DFT results

Compound  Space group  System  Method  Remark  Result  experiment
rhombohedral Cd2Mg3STe4  R3m  -  r2SCAN meta-GGA  -  enthalpy of formation -0.89 eV atom⁻¹  -
tetragonal Ag3Cl4Cu  I-42m  -  DFT (PBEsol)  without LO-TO splitting  highest optical phonon frequency at Γ 242 cm-1  -
cubic AgAuBaCa  F-43m  -  HSE06 hybrid DFT  -  incompressibility 31 GPa  -
trigonal GaSbSr  P3m1  -  PET-OMat-S+D3(BJ) (machine-learned potential)  -  enthalpy of formation -0.64 eV atom⁻¹  -
Cs2Li4Br5Cl  I-42m  -  PET-OMat-S+D3(BJ) (machine-learned potential)  -  atomic volume 28.2 Å3/atom  -
rhombohedral Cd2HgMg2Te5  R3m  -  AM05  -  harmonic average of the effective mass of holes over crystal directions 0.197 m_0  -
cubic F6RaRb  Pm-3  [001] axis strained uniaxially by -2%  r2SCAN meta-GGA  -  D_calc 5.075 g/cm3; average distance from each atom to its closest neighbor 2.261 Å; shortest bond length from Ra to its first coordination sphere 2.764 Å; maximum first-shell bond length around radium 2.802 Å; mean transverse strain ε_trans 0.686 %  -
ZnIn2Se4  Fd-3m  -  PET-OMat-S (machine-learned potential)  -  atomic volume 25.8 Å3/atom  ZnIn2Se4 (I-4): volume = 26.60 Å³/atom (diffraction)